Q: What does HSE06 give for Cu2 Ga2 S1 Se3 in #5 (at 2 gigapascals)?
A: The volume is 20.7 A^3/atom.

Task: estimate the PBEsol result for L21 FeCo$_2$Ge (ε_[111] = -0.8%, uniaxial).
Answer: near-Fermi-level density of states (DOS, window half-width ≈ 0.2 eV) 1.188 states/eV per atom, average electron speed at the Fermi level 2.085 10⁵ m/s, spin polarization near E$_F$ -68.33 %, max. atomic spin moment m$_s$ 2.785 Bohr magnetons, strain energy per atom 0.773 meV per atom and stress along the uniaxial loading direction (positive for tension) -2.599 GPa

Q: What does PET-OMat-S (machine-learned potential) give for Ba2Fe2OS2F2 in I4/mmm?
A: The volume is 19.0 A^3/atom.
As measured, it has a volume of 18.03 Å³/atom (diffraction).

Task: estimate the r2SCAN+rVV10 result for Cr1 Mo1 V2 in #71.
Answer: volume 13.1 A^3/atom

Q: What does r2SCAN+D3(BJ) give for ordered Ge$_{0.5}$Si$_{0.5}$C in #187 (ε_[11$\bar{2}$0] = -1%, uniaxial)?
A: The softest optical mode frequency at q = 0 (negative if unstable) is 34.37 cm-1.

Q: What does PBEsol give for Cu2 In1 N1 in #166?
A: The formation enthalpy is 0.50 eV per atom.

Task: estimate the LDA result for YFI2 in P63/mmc (-1.5% biaxial strain in the (11-20) plane).
Answer: calculated bandgap 2.36 eV

Q: What does PBEsol give for PbGe3Si2N8 in R3m (remark: without LO-TO splitting)?
A: The highest-frequency Γ mode without LO–TO splitting is 924 cm-1.

Q: What does r2SCAN+D3(BJ) give for SNF in P-421c (at 2 GPa)?
A: The softest optical mode frequency at q = 0 (negative if unstable) is 66.67 cm-1.

Q: What does PET-MAD-S 1.6 (machine-learned potential) give for Cd2 Cu1 Ga1 Se4 in #82 (at the lattice parameters of CuCd$_2$GaS$_4$) (remark: without LO-TO splitting)?
A: The highest-frequency Γ mode without LO–TO splitting is 300 cm-1.

Q: What does HSE06 give for Al1 Ga1 In2 Se3 Te1 in #8?
A: The calculated bandgap is 1.21 eV.

Task: estimate the TASK result for Ag1 In1 Sn1 Te4 in #82.
Answer: hole effective mass (harmonic mean over directions) 0.277 m₀

Task: estimate the r2SCAN result for Na2CaSnSTe3 in Cm (+1% biaxial strain in the (100) plane).
Answer: softest optical mode frequency at q = 0 (negative if unstable) 32.48 cm-1, one-third of the trace of the high-frequency dielectric tensor 4.510 and orientationally averaged refractive index in the long-wavelength limit 2.124

Task: estimate the r2SCAN result for Os1 Ru1 Se4 in #14.
Answer: incompressibility 161 GPa

Task: estimate the LDA result for InGa5B2N8 in R3m.
Answer: hole effective mass (harmonic mean over directions) 0.650 m₀

Q: What does HSE06 give for Nb1 Ni5 in #65?
A: The formation enthalpy is -0.07 eV per atom.

Task: estimate the WC result for Au2 In1 in #140 (remark: doubtful: it includes the strain energy of another functional's geometry).
Answer: formation enthalpy -0.06 eV per atom

Task: estimate the r2SCAN result for As4 Ga2 In3 P1 in #160.
Answer: softest optical mode frequency at q = 0 (negative if unstable) 35.57 cm-1, Tr(κ$_L$)/3 at 300 K 18.04 W/mK, κ$_{lat}$ ⊥ c at 300 K 19.61 W/mK and directionally averaged lattice thermal conductivity at 300 K without isotope scattering 18.16 W/mK

Task: estimate the MACE-MPA-0 (machine-learned potential) result for O8 Sr6 Zr1 in #225 (+4.5% [111] uniaxial strain, lateral dimensions fixed).
Answer: strain energy per atom 15.66 meV per atom and stress along the uniaxial loading direction (positive for tension) 6.076 GPa

Task: estimate the rVV10 result for PdGeTe4 in P2/m (remark: doubtful: it relaxed to a cell whose proportions differ from the given one's by over 8%).
Answer: formation enthalpy -0.09 eV per atom

Task: estimate the r2SCAN result for CuScTe2 in R3m.
Answer: mass per unit volume 5.011 g/cm^3, average distance from each atom to its closest neighbor 2.664 Å, lattice parameter along the a axis 4.415 Å, unit-cell edge length c 21.41 Å and mean distance d$_{avg}$ of the 4 nearest atoms from the Sc site 2.806 Å

Task: estimate the HISS result for Cu2TlAlSeS3 in P1.
Answer: calculated bandgap 1.76 eV

Task: estimate the MACE-MPA-0 (machine-learned potential) result for Sn4MgSe2Te3 in R3m.
Answer: C$_{44}$ 18.57 GPa, polycrystalline Poisson's ratio ν (Hill average) 0.292, aggregate compressional wave velocity V$_P$ 2.940 km s⁻¹, transverse elastic wave velocity in the polycrystal 1.593 km s⁻¹ and Debye temperature (elastic) 170.9 K

Task: estimate the RPA@r2SCAN result for Ru1 Ti2 in #139.
Answer: formation enthalpy -0.48 eV per atom

Task: estimate the HISS+SOC result for Pt2 S3 Se5 Sn2 in #6.
Answer: calculated bandgap 1.09 eV

Q: What does BEEF-vdW give for Cl4 Se1 Te3 Zr2 in #8?
A: The volume is 30.4 A^3/atom.

Task: estimate the PBEsol result for baddeleyite-type NbNO in #14 (+1% (010) biaxial strain).
Answer: softest optical mode frequency at q = 0 (negative if unstable) 155.5 cm-1, one-third of the trace of the high-frequency dielectric tensor 10.61 and orientationally averaged refractive index in the long-wavelength limit 3.258

Q: What does r2SCAN give for Bi1 Cl6 K2 Li1 in #146 (at the lattice parameters of LiAg$_2$BiCl$_6$) (remark: without LO-TO splitting)?
A: The highest-frequency Γ mode without LO–TO splitting is 318 cm-1.

Q: What does HSE06 give for S1 Ti1 in #187?
A: The near-Fermi-level density of states (DOS, window half-width ≈ 0.2 eV) is 0.102 states/eV per atom.

Q: What does HSE06 give for fluorite-type PtSn$_2$ in #225?
A: The formation enthalpy is -0.53 eV per atom.

Task: estimate the PBEsol result for C2 Hf3 P1 in #164.
Answer: C$_{33}$ 381.5 GPa, C$_{44}$ 173.8 GPa, polycrystalline Poisson's ratio ν (Hill average) 0.210, aggregate compressional wave velocity V$_P$ 5.889 km s⁻¹, transverse elastic wave velocity in the polycrystal 3.568 km s⁻¹ and Debye temperature (elastic) 488.5 K

Q: What does HSE06 give for HfTiSi in P4/nmm?
A: The softest optical mode frequency at q = 0 (negative if unstable) is 110.6 cm-1.